Calculated properties

r2SCAN+SOC predicts that tetragonal Mo3TiC2N2 [I4/mmm, No. 139] has a density of states within about 0.2 eV of the Fermi energy of 0.585 states/eV per atom.

PET-OMat-S (machine-learned potential) predicts that rhombohedral Y2MgSiO6 [R-3, No. 148] has a lowest q = 0 optical phonon frequency ν_opt (minus sign if imaginary) of 108.3 cm-1.

r2SCAN+rVV10 gives ScHfN2 [P63/mmc] a ΔHf of -2.12 eV atom⁻¹.

r2SCAN meta-GGA predicts that orthorhombic PdAgNb4 [Cmmm, No. 65] has a crystallographic density Dx of 9.455 g/cc, a nearest-neighbor distance averaged over all atoms of 2.788 Å, an average bond length from Pd to its 12 closest atoms of 2.921 Å and an average bond length from Ag to its 12 closest atoms of 2.923 Å.

GFN1-xTB (tight binding) gives rhombohedral Ga4InN4Sb [R3m, No. 160] an average volume per atom of 15.0 Å³/atom.

DD-r2SCANH gives tetragonal ordered AlP0.4As0.6 [I-4m2, No. 119] (pressure: 3 GPa) a calculated energy band gap of 2.33 eV.

r2SCAN meta-GGA predicts that tetragonal GaCu2Pt [P4/mmm, No. 123] has a ΔHf of -0.34 eV atom⁻¹.

DFT (PBEsol) predicts that trigonal In3Ni2 [P-3m1, No. 164] (biaxial ε∥ = +2%, (11-20) plane) has an average volume per atom of 17.7 Å³/atom. Experimentally, unstrained In3Ni2 (P-3m1) has a volume of 17.65 Å³/atom (diffraction).

DFT-LDA predicts that orthorhombic ScCN2F [Cmcm, No. 63] has a polycrystalline shear wave velocity of 4.177 km/s and a Debye temperature ΘD from the average sound velocity of 647.4 K.

N12 gives monoclinic Cd3SnSTe3 [Pm, No. 6] a ΔHf of -0.24 eV atom⁻¹.

PET-OMAD-S (machine-learned potential) gives Pd3Zn [I4/mmm] an average volume per atom of 14.2 Å³/atom.

r2SCAN meta-GGA gives monoclinic HgPb2SeS2 [C2/c, No. 15] a ΔHf of -0.50 eV atom⁻¹.

HSE06 hybrid DFT gives trigonal Ti2Ge3C5 [P3m1, No. 156] a calculated direct band gap of 2.389 eV.

PET-OMat-S (machine-learned potential) gives rhombohedral Al2NP [R3m, No. 160] (keeping the Ga2NP lattice) (remark: without LO-TO splitting) a highest Γ-point phonon frequency of 670 cm-1.

SOGGA gives Cu5Si [R32] a calculated energy band gap of 0.00 eV.

DFT-LDA predicts that Bi3SbS4F4 [Pm] has a ΔHf of -1.31 eV atom⁻¹.

r2SCAN meta-GGA predicts that rhombohedral InYSSe [R3m, No. 160] has an elastic stiffness constant C13 of 13.47 GPa, an elastic stiffness constant C33 of 41.61 GPa, an elastic stiffness constant C44 of 9.76 GPa, a Hill-averaged Poisson ratio of 0.270, a longitudinal sound velocity vl (polycrystalline) of 3.296 km/s and a polycrystalline shear wave velocity of 1.851 km/s.

HSE06 hybrid DFT predicts that orthorhombic PbAu3Ba2 [Pmm2, No. 25] has a lowest q = 0 optical phonon frequency ν_opt (minus sign if imaginary) of 35.84 cm-1.

HSE06 hybrid DFT gives monoclinic Al2B2AsBi3 [C2, No. 5] a conduction-band effective mass of 0.09 m_0.

DFT (PBEsol) gives tetragonal Al4Pt5Hf [P4/mmm, No. 123] (remark: without LO-TO splitting) a highest Γ-point phonon frequency of 356 cm-1.

HSE06 hybrid DFT gives TiZnBi [I4/mmm] a calculated energy band gap of 0.00 eV.

DFT-LDA predicts that tetragonal MgKRbO2 [I4mm, No. 107] (remark: without LO-TO splitting) has a highest Γ-point phonon frequency of 808 cm-1.

r2SCAN meta-GGA predicts that tetragonal Cu5AgTa2 [P4/mmm, No. 123] has a ΔHf of 0.18 eV atom⁻¹.

r2SCAN meta-GGA gives ScAgCuSn [F-43m] a density of states within about 0.2 eV of the Fermi energy of 0.304 states/eV per atom and a mean Fermi speed of 7.923 10⁵ m/s.